Calculated properties

crystal  space group  system  theory  remark  formation energy [eV/atom]  observed
magnesium zinc aluminum oxide MgZnAl4O8  F-43m  -  DFT-PBE  -  -2.76  -
GdY2Fe9 intermetallic  R3m  -  LAK  doubtful: it includes the strain energy of another functional's geometry  0.18  -
ordered Sb2Te2.5Se0.5  Cm  -  DFT-PBEsol  -  -0.14  -
Ag2Au intermetallic  C2/c  -  optB88-vdW  doubtful: it includes the strain energy of another functional's geometry  -0.05  -
Ge2Sb4Se3Te5  Cm  two-dimensional structure, 1-layer slab  r2SCAN+rVV10  -  -0.09  -
alpha-MgCl2  -  -  DFT-r2SCAN  doubtful: it includes the strain energy of another functional's geometry  -2.15  formation enthalpy = -641.3 kJ/mol, or -2.216 eV/atom (chlormagnesite, 298.15 K)
tetragonal HfO2  -  -  DFT-PBE  -  -3.41  HfO2 (phase not stated): formation enthalpy = -271.5 kcal/mol (298 K)
ordered InSe0.5S0.5  R3m  two-dimensional structure, 1-layer slab  DFT (LDA)  doubtful: it includes the strain energy of another functional's geometry  -0.52  -
Sn2Ta2S6TeSe  P3m1  -  DFT-PBE  doubtful: it includes the strain energy of another functional's geometry  -0.54  -
In3Ga3B2N8  Cm  -  DFT-PBE  -  -0.07  -
Cs2SnCl3I3  Fmm2  -  DFT-PBE  -  -1.30  -
sodium magnesium cadmium chloride Na4MgCdCl8  P2/m  -  SevenNet-l3i5 (machine-learned potential)  -  -1.70  -
SnPbNF  Pmm2  two-dimensional structure, 1-layer slab  rev-vdW-DF2  -  -0.50  -
hafnium zirconium nitride Hf5ZrN6  P-6m2  -  DFT-PBE  -  -1.69  -
SiWO4  Cmmm  -  DFT-r2SCAN  -  -2.38  -
Al6Ga3InSc2P12  P1  -  DFT (LDA)  -  -0.53  -
PdTe2  Pa-3  -  DFT-r2SCAN  doubtful: it includes the strain energy of another functional's geometry  -0.30  PdTe2 (P-3m1): formation enthalpy = -75.75 kJ/mol (298.15 K, solution calorimetry)
L12 Pd3Ti  -  -  MACE-MPA-0 (machine-learned potential)  -  -0.64  Pd3Ti (P63/mmc): formation enthalpy = -260 kJ/mol
LaIn6 intermetallic  P4/nbm  -  DFT (LDA)  doubtful: it includes the strain energy of another functional's geometry  -0.30  -
barium lead tin oxide BaPbSn2O6  Pmm2  -  DFT-PBEsol  -  -1.77  -
GeSi3C3Sn  Cm  -  DFT-r2SCAN  doubtful: it includes the strain energy of another functional's geometry  0.25  -
Fe2CoNiB2  Cm  -  DFT (LDA)  doubtful: it includes the strain energy of another functional's geometry  -0.30  -
VTl3Se3S  R3m  -  TPSS  doubtful: it includes the strain energy of another functional's geometry  -0.55  -
As4P3I3  Cm  two-dimensional structure, 1-layer slab  RPBE+D3  doubtful: it includes the strain energy of another functional's geometry  0.03  -
K2NiF4-type PbBa2O4  -  -  DFT-PBE  -  -1.97  -
In5P2As3  Imm2  -  LAK  doubtful: it includes the strain energy of another functional's geometry  -0.44  -
lanthanum manganese silicide LaMnSi2  Cmcm  -  DFT-PBEsol  -  -0.65  -
cadmium magnesium zinc telluride Cd3MgZn2Te6  P31m  -  DFT (LDA)  doubtful: it includes the strain energy of another functional's geometry  -0.42  -
lithium bismuth niobium oxide Li2BiNbO6  R-3  -  DFT-PBE  doubtful: it includes the strain energy of another functional's geometry  -1.85  -
vanadium molybdenum rhenium sulfide VMo2ReS8  -  two-dimensional structure  rev-vdW-DF2  -  -0.94  -
W2Sn2S4Te3Se  P3m1  -  DFT-r2SCAN  doubtful: it includes the strain energy of another functional's geometry  -0.19  -
sodium gold cadmium germanide NaAu2CdGe2  Imm2  -  PET-OMat-S (machine-learned potential)  -  -0.17  -